Li2MgHgAs2 in P-4m2
functional: DFT-HSE06
calculated energy gap: 0.75 eV

Fe2NiSi6 in Cmmm
functional: DFT-r2SCAN
calculated energy gap: 0.00 eV

V2O3 in Ibca
functional: r²SCANh
calculated energy gap: 1.33 eV
measured: V2O3 (phase not stated): band gap = 0.6 eV (approximate, insulating phase below about 150 K)

Li2Hf3O7 in P21/m
functional: DFT-HSE06
calculated energy gap: 6.03 eV

PbBiO2I in Cmcm
functional: DFT-HSE06
calculated energy gap: 2.89 eV
measured: PbBiO2I (alloy, I4/mmm): band gap = 2.39 eV (optical absorption edge)

Co2VO4 in P4_1
functional: r²SCAN+U
calculated energy gap: 1.18 eV

K6MgSi8 in R-3c
functional: DFT-HSE06
calculated energy gap: 2.28 eV

Cs2ScSbTe4 in P2/m
functional: DFT-HSE06
calculated energy gap: 1.66 eV

MnInSn in P4/nmm
functional: DFT-PBE
calculated energy gap: 0.00 eV

CsBF4 in Pnma
functional: DFT-HSE06
calculated energy gap: 10.05 eV

K2YIO6 in Fm-3m
functional: DFT-PBE
calculated energy gap: 2.02 eV

CdV2O5Cl2 in P2_1/m
functional: DFT-HSE06
calculated energy gap: 1.85 eV

Li11Bi2I5 in R3m
functional: r²SCAN+rVV10
calculated energy gap: 1.34 eV

CuReO4 in I-4
functional: DFT-PBEsol
calculated energy gap: 1.97 eV

AgMoF8 in P2_1
functional: r²SCAN+U
calculated energy gap: 0.45 eV

Pb3Mg3HfO6(SO4)2 in P321
functional: DD-r²SCANH with spin-orbit coupling
calculated energy gap: 5.73 eV

B4O5S in Cc
functional: DFT-PBE
calculated energy gap: 5.00 eV

Sn4Ge2SbAs3 in P3m1
functional: DFT-r2SCAN
calculated energy gap: 0.00 eV

Cs2HfAl2As4 in P4_2/mcm
functional: r²SCAN+rVV10
calculated energy gap: 0.92 eV

CoO in R3m
functional: r²SCAN+U
calculated energy gap: 0.00 eV

K4PtS2 in R-3m
functional: DFT-HSE06
calculated energy gap: 2.29 eV

KP3O8 in P-3
functional: DFT-HSE06
calculated energy gap: 7.30 eV

SrPdO2 in P4/mmm
functional: DFT-HSE06
calculated energy gap: 0.41 eV

BaSr2O2(O2) in Immm
functional: DFT-r2SCAN
calculated energy gap: 3.20 eV

CsCaBi in P63/mmc
functional: HSEsol
calculated energy gap: 0.58 eV

CuNi(SeO3)2 in P2_1/c
functional: r²SCAN+U
calculated energy gap: 0.89 eV

CsPO3 in Pnma
functional: DD-r²SCANH with spin-orbit coupling
calculated energy gap: 9.31 eV

CaTiF5 in C2/c
functional: DFT-r2SCAN
calculated energy gap: 0.99 eV

mu-Nb6Co7 in R-3m
functional: DFT-PBE
calculated energy gap: 0.00 eV

Ac2CdTe4 in Fd-3m
functional: r²SCAN+rVV10
calculated energy gap: 0.54 eV

InSnCl3 in Cmcm
functional: DFT-HSE06
calculated energy gap: 2.60 eV

BiTh2N2 in I4/mmm
functional: DFT-r2SCAN
calculated energy gap: 0.00 eV